We ran PBE0 on SnMgF6 [#149] and found that its calculated E_g is 8.25 eV.
When Sc3Au3S3Te2Se [#8] is calculated with r2SCAN, the E_form is -1.07 eV/atom.
When Al2PdFe2B2 [#65] is calculated with HISS, the calculated E_g is 0.00 eV.
When Mo5Ta3 [#44] (+1% biaxial strain in the (100) plane) is calculated with PBEsol, the mean atomic volume is 16.3 Å³/atom.
When C12H16CdN2Se8 [#12] is calculated with r²SCAN+D3(BJ), the mean atomic volume is 15.0 Å³/atom.
We ran PBEsol on MnZr2Si2 [#12] (remark: without LO-TO splitting) and found that its highest-frequency Γ mode without LO–TO splitting is 457 cm-1.
Experiment gives In5P2As3 (alloy, F-43m) a band gap of 0.79 eV (film, 77 K, photoluminescence). We ran r2SCAN on In5P2As3 [#119] and found that its calculated direct band gap is 0.422 eV.
We ran r2SCAN on MnCu3Zn4 [P4/mmm] (-1.5% biaxial strain in the (100) plane) (remark: doubtful) and found that its strain-induced change in total energy is 2.890 meV atom⁻¹ and its half-trace of the in-plane stress tensor (compression negative) is -2.275 GPa.